orthorhombic Sr2MgAu3Al4 (space group C222) | r²SCAN | unit cell dimension a: 6.288 Å | b: 6.295 Å | lattice parameter c: 11.01 Å
rhombohedral Sr2RuGa (space group R3m), aluminum replacing gallium, 25% Al | r²SCAN | unit cell dimension a: 4.284 Å | lattice parameter c: 24.95 Å | average distance from the dopant site to its 3 nearest neighbors: 2.455 Å | per-atom volume change ΔV/V_0: 0.096 %
monoclinic BaSr2CaSe4 (space group P2/m) | HSE | unit cell dimension a: 7.707 Å | b: 4.450 Å | lattice parameter c: 7.714 Å
Zr2In (space group Cmcm) | r²SCAN | unit cell dimension a: 5.060 Å | b: 8.767 Å | lattice parameter c: 6.052 Å | D_calc: 7.355 g cm⁻³ | mean nearest-neighbour (NN) spacing: 2.956 Å | mean interatomic distance between indium and its 11 nearest neighbouring atoms: 3.142 Å
Nb2Co, (101)-oriented film, about 10 Å thick | GGA-PBEsol | unit cell dimension a: 6.050 Å | b: 7.811 Å | mean nearest-neighbour (NN) spacing: 2.489 Å | thickness between the outermost atoms: 8.042 Å
triclinic Cu3Mo2O9 (space group P-1), bromine replacing oxygen (site 3 of 9), 1 in 18 | r²SCAN | unit cell dimension a: 7.231 Å | b: 8.510 Å | lattice parameter c: 8.510 Å | average distance from the dopant site to its 2 nearest neighbors: 2.453 Å | per-atom volume change ΔV/V_0: 10.73 %
YScMn2CSi2 (space group Cm), Ni substituting for Mn (site 1 of 2), 1 in 8 | r²SCAN | unit cell dimension a: 10.43 Å | b: 3.746 Å | lattice parameter c: 6.739 Å | average distance from the impurity site to its closest neighbour: 1.864 Å | per-atom volume change ΔV/V_0: -0.467 %
Mg4Pd5Bi4 (space group R3m) | r²SCAN | unit cell dimension a: 4.615 Å | lattice parameter c: 44.87 Å
tetragonal LuPO4 (space group P4/nbm) | r²SCAN | unit cell dimension a: 5.357 Å | lattice parameter c: 4.365 Å | D_calc: 7.156 g cm⁻³ | mean nearest-neighbour (NN) spacing: 1.683 Å | mean interatomic distance between phosphorus and its 4 nearest neighbouring atoms: 1.551 Å [experiment: LuPO4 (I41/amd): density 6.53 g/cm³]
zinc-blende GaN, copper replacing gallium, 1 in 16 | r²SCAN | unit cell dimension a: 4.498 Å | average distance from the dopant site to its 4 nearest neighbors: 1.980 Å | per-atom volume change ΔV/V_0: 0.025 %
cubic pyrochlore Ca2Ta2O7 | r²SCAN | unit cell dimension a: 10.45 Å [experiment: a = 10.42 Å (pyrochlore)]
cubic Sr3MgO (space group Pm-3m) | r²SCAN | unit cell dimension a: 5.313 Å
monoclinic Pb2OClI (space group C2/m), fluorine replacing oxygen, 1 in 6 | r²SCAN | unit cell dimension a: 6.388 Å | b: 13.12 Å | lattice parameter c: 6.666 Å | average distance from the dopant site to its 4 nearest neighbors: 2.567 Å | per-atom volume change ΔV/V_0: -0.265 %
Sc2InAl3N6 (space group Pmm2), Hg substituting for Al (site 3 of 3), 1 in 12 | HSE | unit cell dimension a: 3.037 Å | b: 4.511 Å | lattice parameter c: 9.084 Å | average distance from the dopant site to its 6 nearest neighbors: 2.301 Å | per-atom volume change ΔV/V_0: 3.562 %
tetragonal Zr10AlSnSb4 (space group I422), cadmium replacing antimony, 25% Cd | r²SCAN | unit cell dimension a: 11.20 Å | lattice parameter c: 5.592 Å | average distance from the dopant site to its 10 nearest neighbors: 3.075 Å | per-atom volume change ΔV/V_0: 0.071 %
monoclinic In2Al5GaTe4S4 (space group Cm) | HSE06+D3 | unit cell dimension a: 34.37 Å | b: 3.872 Å | lattice parameter c: 6.703 Å | D_calc: 4.073 g cm⁻³ | mean nearest-neighbour (NN) spacing: 2.515 Å | lattice parameter β (conventional cell): 101.2 deg
cubic Cs2VBr6 (space group Fm-3m) | r²SCAN | unit cell dimension a: 10.74 Å
rhombohedral Cu2ZnO4 (space group R3m) | r²SCAN | unit cell dimension a: 5.849 Å | lattice parameter c: 14.35 Å
orthorhombic Ba2SrPd (space group Immm) | r²SCAN | unit cell dimension a: 4.632 Å | b: 6.156 Å | lattice parameter c: 13.73 Å
FeB-type TiSi | r²SCAN | unit cell dimension a: 6.504 Å | b: 3.635 Å | lattice parameter c: 4.988 Å [experiment: a = 6.55, b = 3.64, c = 4.99 Å (published cell of synthetic TiSi, on the paper's own axes)]
tetragonal NiRh2S4 (space group I4_1/amd), cobalt replacing nickel, 1 in 4 | GGA-PBEsol | unit cell dimension a: 6.755 Å | lattice parameter c: 9.579 Å | average distance from the dopant site to its 4 nearest neighbors: 2.102 Å | per-atom volume change ΔV/V_0: -0.531 %
tetragonal YRu4P2 (space group P4_2/mnm) | r²SCAN | unit cell dimension a: 7.441 Å | lattice parameter c: 3.762 Å | D_calc: 8.852 g cm⁻³ | mean nearest-neighbour (NN) spacing: 2.441 Å | minimum atomic pair distance r_min: 2.366 Å
cubic LaScAl2 (space group Fm-3m) | r²SCAN | unit cell dimension a: 7.193 Å
cubic ordered Ta0.4375Nb0.5625 (space group Pm-3m) | r²SCAN | unit cell dimension a: 6.612 Å